First-principles data

| crystal | symmetry | method | remark | enthalpy of formation [eV per atom] | measured |
|---|---|---|---|---|---|
| Hf2ZrNbN4 | P2/m | SevenNet-0 (machine-learned potential) | - | -1.58 | - |
| SnGeSi2O8 | C2 | revPBE | - | -2.00 | - |
| NaBeAs (sodium beryllium arsenide) | F-43m | DFT (PBE) | - | -0.09 | - |
| ferroselite (FeSe2) | - | revTPSS | doubtful: it includes the strain energy of another functional's geometry | -0.38 | formation enthalpy = -108.7 kJ/mol (powder, 298.15 K, assessed thermochemical data) |
| AgH4BiO4 | P2/m | PBE+D3(BJ) | - | -0.86 | - |
| Ga2NP | P3m1 | DFT-LDA | - | -0.34 | - |
| Zn3InAlO6 (zinc indium aluminum oxide) | R3m | DFT (PBE) | - | -1.82 | - |
| SrPbTiSnO6 | P4_2/mmc | MACE-MPA-0 (machine-learned potential) | - | -2.40 | - |
| YTaO4 (yttrium tantalum oxide) | P-4m2 | DFT (PBE) | - | -3.07 | YTaO4 (M' monoclinic, P2/c): formation enthalpy = -2067 kJ/mol (powder, 298 K, oxide melt solution calorimetry with literature oxide enthalpies) |
| Ti4FeBSi | Cmc2_1 | DFT (PBE) | - | -0.39 | - |
| Zr4CoPt3Si4 (zirconium cobalt platinum silicide) | Pm | SevenNet-l3i5 (machine-learned potential) | - | -1.09 | - |
| PbSnGe2 (lead tin germanide) | P3m1 | DFT (PBEsol) | doubtful: it includes the strain energy of another functional's geometry | 0.17 | - |
| RuSTe | Cm | DFT (PBEsol) | - | -0.26 | - |
| TaSbO5 | I4mm | revTPSS | doubtful: it includes the strain energy of another functional's geometry | -1.84 | - |
| CsTlBr2 (cesium thallium bromide) | P-3m1 | DFT (PBEsol) | - | -1.37 | - |
| intermetallic AuIn | Pm-3m | DFT (PBEsol) | - | -0.10 | AuIn (phase not stated): formation enthalpy = -10.8 kcal/mol (298.15 K) |
| Cd3CS | Pmmm | DFT (PBE) | - | 0.45 | - |
| CaZn3O4 (calcium zinc oxide) | Amm2 | r2SCAN meta-GGA | - | -1.94 | - |
| Ca2GaSbO6 | P4/mmm | DFT (PBE) | - | -2.07 | - |
| V2TaTiC4 (vanadium tantalum titanium carbide) | C2/m | r2SCAN meta-GGA | doubtful: it includes the strain energy of another functional's geometry | -0.74 | - |
| CaCu3Ru4O12 (calcium copper ruthenium oxide) | Im-3 | DFT (PBE) | - | -1.06 | - |
| Ga2GeSiO7 | Cm | DFT (PBE) | doubtful: it includes the strain energy of another functional's geometry | -1.96 | - |
| ZnGaAl | R-3m | PET-OMat-S (machine-learned potential) | - | 0.04 | - |
| thortveitite-type In2Ge2O7 | C2/m | DFT (PBEsol) | - | -1.72 | - |